First-principles data

crystal & symmetry & system & experiment & functional & remark & result \\
\hline
B2NP & P-6m2 & - & - & rev-vdW-DF2 & - & atomic volume 12.2 A^3/atom \\
Ge4SeSn4Te7 & Cm & -2.25% biaxial strain in the (100) plane, other dimensions held & - & PBEsol & doubtful: the gap is so narrow that the bands may be crossed or inverted & calculated E_g (direct) 0.157 eV \\
CuO2Zn & R3m & - & - & PBEsol & - & lowest optical-branch frequency at the BZ center (negative for an imaginary mode) 74.92 1/cm \\
wurtzite magnesium monoxide & P6_3mc & - & MgO (Fm-3m): volume = 9.34 Å³/atom (300 K, diffraction) & r2SCAN+D3(BJ) & - & atomic volume 11.6 A^3/atom \\
gallium(III) antimonide & - & -2% biaxial strain in the (001) plane & - & r2SCAN & - & atomic volume 28.0 A^3/atom \\
Sc4InAlN6 & C2/m & +1% uniaxial strain along [001] & - & PBE & - & strain-induced change in total energy 1.198 meV atom⁻¹; axial stress under uniaxial loading (tensile positive) 3.385 GPa \\
I6LiSbTl2 & Fm-3m & - & - & PET-OMat-S (machine-learned potential) & - & atomic volume 41.7 A^3/atom \\
ordered Ge0.25Si0.75 & R3m & +2% biaxial strain in the (0001) plane, other dimensions held & Ge0.25Si0.75 (diamond-type random alloy, Fd-3m): highest zone-centre phonon = 502 cm⁻¹ (film, 300 K, Raman scattering) & Tersoff (force field) & without LO-TO splitting & highest phonon wavenumber at q = 0 (without LO–TO splitting) 492 1/cm \\
SeTeW & - & two-dimensional crystal, -1% biaxial strain in its plane & - & PBE0@PBE & doubtful & electron affinity χ 3.27 eV \\
Co2FeNi4Pt & P-4m2 & - & - & MACE-MPA-0 (machine-learned potential) & - & elastic modulus C44 135.5 GPa; Poisson's ratio (Voigt–Reuss–Hill average) 0.291; longitudinal sound velocity v_l (polycrystalline) 5.711 km/s; polycrystalline transverse sound velocity 3.103 km/s; Θ_D (elastic) 453.5 K \\
CdO6Sn2Zn & Cm & -2.25% uniaxial strain along [001] & - & PBE & - & m_e* 0.20 m₀ \\
kutnahorite (C2CaMnO6) & - & on the lattice of CaMgC2O6 & - & PBEsol & - & net magnetic moment μ 0.50 μ_B/atom \\
GeO10Zr4 & Immm & - & - & PBEsol & - & atomic volume 10.5 A^3/atom \\
NaLiSe & F-43m & -2.25% biaxial strain in the (001) plane & - & LDA & - & hole effective mass (harmonic mean over directions) 0.644 m₀; strain-induced change in total energy 4.507 meV atom⁻¹; mean in-plane stress (negative in compression) -1.523 GPa \\
CsCl-type LaZn & Pm-3m & - & formation enthalpy = -59.99 kJ/mol (powder, 298 K, solution calorimetry in liquid tin) & PBE+D3 & - & heat of formation -0.29 eV/atom \\
ordered Mg0.5Cd0.5Se & R3m & +1% biaxial strain in the (10-10) plane, other dimensions held & - & PBE & without LO-TO splitting & highest phonon wavenumber at q = 0 (without LO–TO splitting) 260 1/cm \\
CoFe & Cmmm & - & CoFe (Pm-3m): bulk modulus = 188 GPa (300 K) & EAM (force field) & - & compression modulus 188 GPa \\
C5Ge2Si4Sn3 & Cm & - & - & PBEsol & - & atomic volume 15.1 A^3/atom \\
wurtzite carborundum & - & started as wurtzite & SiC (3C, F-43m): smallest direct gap = 6.0 eV (298 K) & PBEsol & - & calculated E_g (direct) 3.841 eV \\
CdZnO2 & P-6m2 & - & - & r2SCAN & - & atomic volume 13.7 A^3/atom \\
iron diiodide & - & two-dimensional crystal, +1.2% biaxial strain in its plane & - & RPBE & - & net magnetic moment μ 1.33 μ_B/atom \\
ordered K0.5Rb0.5Au & Fm-3m & -2.4% biaxial strain in the (001) plane, other dimensions held & - & PBEsol+D3 & - & strain-induced change in total energy 5.875 meV atom⁻¹; mean in-plane stress (negative in compression) -1.652 GPa \\
AlB2GaN4 & P3m1 & at 8 GPa & - & PBE+D3(BJ) & - & electronic density of states near the Fermi level (within about 0.2 eV) 0.368 states/eV per atom \\
AsBeLi & P4/nmm & +2.25% biaxial strain in the (110) plane & - & PBEsol+D3(BJ) & - & lowest optical-branch frequency at the BZ center (negative for an imaginary mode) 110.3 1/cm \\